Simulation summary

With DFT-r2SCAN, we obtain for spinel ZnSc₂S₄ (remark: without LO-TO splitting) a highest Γ-point phonon frequency of 379 1/cm.
Calculations on NaAlSnS₄ (I4̄) with DFT-r2SCAN yield a wavenumber of the most intense Raman band in the region above 50 cm⁻¹ of 267 1/cm, a Raman scattering efficiency of the strongest peak above 50 cm⁻¹ of 715.1 10⁻⁹ per cm and steradian, a total Raman efficiency S_tot for shifts above 50 cm⁻¹ without LO lines of 2362.8 10⁻⁹ per cm and steradian, an integrated intensity of the strongest Raman mode normalized to the total spectral area of 30 % and a highest Γ-point phonon frequency without LO–TO splitting of 457 1/cm.
Calculations on Ca₃Pt₇Si₄ (C2/m) with DFT-r2SCAN yield a plasma frequency anisotropy ω_p,mid/ω_p,max along the principal axes of 0.98, a solar absorption efficiency of a flat surface of 45 %, a visible light transmission (VLT) at 10 nm film thickness of 29 %, a negative of the ratio of the real to the imaginary part of the permittivity at 633 nm of 0.05, a reflectance at 633 nm of 52 % and a reflectivity difference ΔR between polarisations at λ = 633 nm of 4 points.
With r2SCANh, we obtain for weberite-type Na₂Te₂O₇ a mean atomic volume of 12.3 Å^3/atom.
With DFT-r2SCAN, we obtain for niobium phosphide (I4₁md) a B_0 of 195 GPa. As measured, NbP (I41md) has a bulk modulus of 207 GPa (synchrotron XRD in a diamond anvil cell).
Calculations on K₂SnBi (Pbcm) with DFT-r2SCAN yield a formation energy of -0.45 eV/atom.
Calculations on Sc₂SiTe (I4₁/amd) (temperature: 300, grain: 20, mass of: Si, mass: 127.6) with Boltzmann equation in the hybrid HSE06, with Si's mass set to 127.6 yield an average phonon linewidth-to-frequency ratio at 300 K from the HSE06 Boltzmann transport equation with the mass of one element altered of 1.25 %, a wave-like tunneling fraction of κ_L at 300 K from the HSE06 Boltzmann transport equation with one element's atomic mass altered of 2.19 %, a relative contribution of four-phonon processes to the scattering of heat-carrying modes at 300 K, from the HSE06 Boltzmann transport equation with the atomic mass of one element modified of 8.5 % and a MFP above which phonons carry half of the heat at 300 K (HSE06 Boltzmann transport, mass of one element altered) of 28.3 nm.
Calculations on Al₂Ge₂O₇ (C2/c) with DFT-HSE06 yield a N_v*K* (electrons, HSE06) of 1, a smallest principal electron effective mass (HSE06) of 0.39 mₑ, a largest principal electron effective mass (HSE06) of 0.43 mₑ, a min[E_CB2(k) − E_CB1(k)] for k near the CBM (HSE06) of 1.97 eV, an assured electron Fermi-surface complexity factor N_v*K* at the HSE06 level of 1 and an assured HSE06 electron DOS effective mass of 0.40 mₑ.
With r2SCAN+rVV10, we obtain for the (101) face of Na₃HgBi (P2₁/m) a surface energy γ of 0.38 J m-2.
Calculations on Hf2GeAs3 (P-4m2) with DFT-r2SCAN yield a calculated band gap of 0.00 eV.
With r2SCAN+rVV10, we obtain for YBiTe (Pnma) a ρ of 7.95 g/cc, an energy relative to the most stable decomposition products of 30 meV atom⁻¹ and a cohesive energy E_c of 4.29 eV/atom.
Calculations on InGaSeS2 (Cmc21) with DFT-HSE06 yield a calculated smallest valence-to-conduction band separation at the same k-point of 2.79 eV, a ρ of 4.24 g/cc and an energy relative to the most stable decomposition products of 6 meV atom⁻¹.
With Boltzmann equation in r2SCAN, we obtain for Mg₃SeS₂ (Cc) a κ_L,max/κ_L,min at 300 K (r2SCAN, BTE) of 1.22, a smallest eigenvalue of the κ_L tensor at 300 K (r2SCAN-BTE) of 12.07 W/m-K, an average frequency-normalised phonon linewidth at 300 K (Boltzmann transport, r2SCAN) of 0.70 % and an avg. lattice thermal conductivity (LTC) at 300 K with the r2SCAN meta-GGA of 13.4 W/m-K.
Calculations on La4PdCu3 (Pmm2) with DFT-r2SCAN yield a calculated band gap of 0.00 eV.
With r2SCAN with the gap of HSE06, with independent particles, we obtain for copper metavanadate (P1̄) a film k at 193 nm of 1.20 and a 193 nm refractive index (RI) of the film of 2.32.
Calculations on Ti₃O (P3̄1c) with DFT-r2SCAN yield a signed spin polarisation of the current (majority +, minority −) of 0.00 %, a lowest intraband plasma frequency over all polarization directions of 1.18 eV, a largest plasma energy ħω_p along any direction of 2.01 eV, a resistivity × mean free path (ρλ) of 36.0 10⁻¹⁶ Ω m², a ρλ along the best axis of 22.7 10⁻¹⁶ Ω m² and a (ρλ)_max (worst axis) of 50.8 10⁻¹⁶ Ω m².